First-principles data

RuSn2 (I4/mcm); PET-MAD-S 1.6 (machine-learned potential); average volume per atom 19.5 A^3/atom [experiment: volume 19.37 Å³/atom (diffraction)]
tantalum disulphide (#166), under 4 GPa pressure; DFT (LDA); average volume per atom 17.3 A^3/atom [experiment: TaS2 (Fmm2) at ambient pressure: volume 35.06 Å³/atom (diffraction)]
NiCa₃N₃ (#63); DFT (PBEsol); average volume per atom 14.7 A^3/atom
Sn₇Si (#115); TM; average volume per atom 32.5 A^3/atom